Compound; Symmetry; Case; expt.; Theory; Remark; Result
Sm2Te3; Immm; -; -; the study of doping limits (r2SCAN+rVV10, against HSE06's band edges); -; "p-type doping limit above the valence-band top 0.62 eV; n-type doping limit below the conduction-band bottom -0.66 eV; higher doping limit 0.62 eV"
orthorhombic GdTl2; Cmmm; -; -; DFT (r2SCAN); -; formation energy -0.36 eV per atom
Cd3ZnSe4; I-42m; -; -; r2SCAN+rVV10; -; net magnetic moment 0.00 μB per atom
orthorhombic Sc5Se3; Pnma; -; -; r2SCAN+rVV10; -; "elongation of the equilibrium shape 1.18; flatness of the equilibrium shape 1.05; share of the equilibrium shape on its main form of face 40 %; mean surface energy of the equilibrium shape 0.984 J/m²; formation energy of a 5 nm particle -1.124 eV per atom; sphericity of the equilibrium shape 0.93"
rhombohedral Zr3O; R-3c; -; -; r2SCAN+rVV10; -; "density 6.74 g/cm³; energy above competing phases -13 meV/atom; cohesive energy 6.75 eV/atom; states at Fermi level 0.34 per eV per atom"
rhombohedral TiSe2; R-3m; -; TiSe2 (P-3m1): volume = 21.60 Å³/atom (diffraction); r2SCAN+rVV10; -; volume 24.2 Å³ per atom
3R-MoS2; R3m; -; volume = 17.61 Å³/atom (diffraction); r2SCAN+rVV10; -; volume 18.0 Å³ per atom
cubic Ba6Mg23; Fm-3m; -; -; DFT (r2SCAN); -; formation energy -0.08 eV per atom
rhombohedral Ti3N(0001) slab; R-3c; slab: large; -; RPBE; -; adsorption energy of CO by RPBE -2.963 eV
rock-salt CdS; Fm-3m; -; "CdS (P63mc): cohesive energy = 538 kJ/mol (heats of formation); CdS (hexagonal, P63mc): density = 4.82 g/cm³ (298 K)"; DFT (r2SCAN); -; "density 5.92 g/cm³; energy above competing phases 80 meV/atom; cohesive energy 2.74 eV/atom"
orthorhombic Nb3GaN; Cmcm; -; -; r2SCANh; -; "density 8.35 g/cm³; energy above competing phases 13 meV/atom"
tetragonal Ti5Al11; P4mm; -; -; DFT (r2SCAN); -; formation energy -0.45 eV per atom
tetragonal Pb7MgAl16Te32; I422; -; -; HSEsol; -; net magnetic moment 0.00 μB per atom
triclinic Hg7Cd8IrSe8S8; P1; -; -; r2SCAN+rVV10; -; volume 26.6 Å³ per atom
rhombohedral Mn2Pd3CuIn2; R3m; -; -; DFT (r2SCAN); -; net magnetic moment 1.10 μB per atom
monoclinic Hf4VO8; C2/m; -; -; r2SCAN+U+rVV10; -; volume 12.6 Å³ per atom
monoclinic K2Bi8Se13; C2/m; -; -; r2SCAN+rVV10; -; net magnetic moment 0.00 μB per atom
orthorhombic LaTiN2(001) slab; Pmmn; -; -; DFT (r2SCAN); on (001), O next to La, H to La and N; "barrier to splitting adsorbed H2O in r2SCAN 0.02 eV; transition-state energy for splitting H2O in r2SCAN -0.986 eV"
monoclinic BiIn7V8O28; C2; -; -; DFT (r2SCAN); -; bulk modulus 126 GPa
rhombohedral Ho2Ni3Ir; R-3m; neutral Ni vacancy defect (v(Ni)); -; DFT (r2SCAN); 4f moments left out; change of the net moment by a vacancy 0.00 μB
triclinic Bi24OsAs7S48; P1; -; -; r2SCAN+rVV10; -; volume 25.5 Å³ per atom
SrP3; C2/m; -; -; DFT (r2SCAN); -; formation energy -0.78 eV per atom
triclinic HgZn8Fe3(PO4)8; P-1; -; -; r2SCANh; -; volume 12.3 Å³ per atom
cubic Fe3Ni2N(100) slab; P4_132; -; -; r2SCAN+rVV10; -; work function 4.52 eV
G-type Ce2Si2O7; -; -; -; DFT (r2SCAN); -; bulk modulus 86 GPa
tetragonal GdNi2P2; I4/mmm; -; -; DFT (r2SCAN); -; share of the equilibrium shape on {001} 0.0 %
rhombohedral Sb3AsTe3; R3m; -; -; r2SCAN+rVV10; -; "shear modulus 26 GPa; Young's modulus 64 GPa"
Fe3NiP2; Pmc21; (010) surface; -; DFT (r2SCAN); -; "adsorption energy of COOH by r2SCAN -1.58 eV; adsorption energy of HCOO by r2SCAN -1.97 eV; adsorption energy of COOH less that of HCOO by r2SCAN 0.397 eV"
tetragonal MgGa2GeN4; I-42m; B interstitial (B(i)); -; DFT (r2SCAN); may include the filling of a band, with the framework broken; binding energy of one added B atom -4.72 eV
triclinic Ag3BiTe4; P-1; -; -; r2SCANh; -; net magnetic moment 0.00 μB per atom
triclinic Mg7PtV8O16; P-1; -; -; hybrid DFT (HSE06); -; "density 5.44 g/cm³; energy above competing phases 200 meV/atom"
orthorhombic LaPm2Si4; Immm; -; -; DFT (r2SCAN); -; "shear modulus 62 GPa; Young's modulus 150 GPa"